1. Br3 Cr1 in No. 148: vdW-DF3-opt2 (remark: without LO-TO splitting) highest Γ-point phonon frequency 293 cm^-1 [experimental value: highest zone-centre phonon = 278 cm⁻¹ (rhombohedral BiI3 type, single crystal, Raman spectroscopy)]
2. rock-salt SrO in No. 225: RPBE (remark: without LO-TO splitting) highest Γ-point phonon frequency 172 cm^-1 [experimental value: highest zone-centre phonon = 227 cm⁻¹ (infrared dielectric response)]
3. pyrophanite (MnTiO3) in R-3: r²SCAN0 (remark: without LO-TO splitting) highest Γ-point phonon frequency 722 cm^-1 [experimental value: highest zone-centre phonon = 684 cm⁻¹ (ilmenite, ceramic, 300 K, Raman spectroscopy)]
4. ZrSiS in P4/nmm: PBEsol (remark: without LO-TO splitting) highest Γ-point phonon frequency 363 cm^-1 [experimental value: highest zone-centre phonon = 347 cm⁻¹ (tetragonal PbFCl-type, single crystal, 300 K, Raman spectroscopy)]
5. KEuGeS4 in P21: BLYP (remark: without LO-TO splitting) highest Γ-point phonon frequency 363 cm^-1
6. Ge1 Li2 O3 in No. 36: RPBE (remark: without LO-TO splitting) highest Γ-point phonon frequency 750 cm^-1
7. stibnite Sb$_2$S$_3$ in No. 62: HSE06+D3 (remark: without LO-TO splitting) highest Γ-point phonon frequency 357 cm^-1
8. cubic perovskite BaZrO$_3$: SCAN (remark: without LO-TO splitting) highest Γ-point phonon frequency 495 cm^-1 [experimental value: highest zone-centre phonon = 516 cm⁻¹ (cubic perovskite, single crystal, infrared reflectivity with Kramers-Kronig analysis)]
9. Cl1 O3 Rb1 in No. 160: PBEsol (remark: without LO-TO splitting) highest Γ-point phonon frequency 927 cm^-1
10. wurtzite CdS: vdW-DF-cx (remark: without LO-TO splitting) highest Γ-point phonon frequency 294 cm^-1 [experimental value: CdS (F-43m): highest zone-centre phonon = 246 cm⁻¹ (film, 4.1 nm, 100 K, in situ resonant Raman)]
11. rock-salt YbS: PBE0 (remark: without LO-TO splitting) highest Γ-point phonon frequency 185 cm^-1 [experimental value: zone-centre TO phonon = 203 cm⁻¹ (77 K, IR)]
12. fluorite CaF$_2$: RPBE (remark: without LO-TO splitting) highest Γ-point phonon frequency 288 cm^-1 [experimental value: highest zone-centre phonon = 320 cm⁻¹ (fluorite, Raman spectroscopy)]
13. Nb2CAs MAX phase in P63/mmc: PET-MAD, harmonic, on a structure that the potential relaxed and DFT didn't (remark: without LO-TO splitting) highest Γ-point phonon frequency 535 cm^-1
14. CsCl-type TlBr in Pm-3m: MS2 (remark: without LO-TO splitting) highest Γ-point phonon frequency 38 cm^-1 [experimental value: zone-centre TO phonon = 43 cm⁻¹ (infrared reflectivity oscillator fit)]
15. perovskite KCuF3 in I4/mcm: revPBE (remark: without LO-TO splitting) highest Γ-point phonon frequency 464 cm^-1
16. calcite-type FeBO3 in R-3c: PBEsol, harmonic, on the crystal relaxed again in that (remark: without LO-TO splitting) highest Γ-point phonon frequency 1185 cm^-1
17. fluorite-type PbF$_2$: revTPSS (remark: without LO-TO splitting) highest Γ-point phonon frequency 244 cm^-1 [experimental value: highest zone-centre phonon = 257 cm⁻¹ (300 K, Raman scattering)]
18. rock-salt KBr: r²SCAN (remark: without LO-TO splitting) highest Γ-point phonon frequency 116 cm^-1 [experimental value: KBr (Fm-3m): highest zone-centre phonon = 115 cm⁻¹ (film, far-infrared transmission)]
19. Ti$_2$AlC MAX phase in No. 194: optB88-vdW (remark: without LO-TO splitting) highest Γ-point phonon frequency 637 cm^-1
20. palmierite-type Ba$_3$V$_2$O$_8$: revTPSS (remark: without LO-TO splitting) highest Γ-point phonon frequency 849 cm^-1
21. spinel ZnGa$_2$O$_4$: PET-OMAD, harmonic, on a structure that the potential relaxed and DFT didn't (remark: without LO-TO splitting) highest Γ-point phonon frequency 677 cm^-1 [experimental value: highest zone-centre phonon = 706 cm⁻¹ (powder, Raman)]
22. fluorite EuF$_2$: vdW-DF3-opt2 (remark: without LO-TO splitting) highest Γ-point phonon frequency 281 cm^-1
23. rutile-type MnF$_2$: AM05 (remark: without LO-TO splitting) highest Γ-point phonon frequency 442 cm^-1 [experimental value: highest zone-centre phonon = 480.5 cm⁻¹ (rutile, antiferromagnetic, 5 K, Raman scattering)]
24. β-MnS in No. 216: revPBE (remark: without LO-TO splitting) highest Γ-point phonon frequency 269 cm^-1 [experimental value: MnS (rock salt, Fm-3m): highest zone-centre phonon = 185 cm⁻¹ (infrared reflectance)]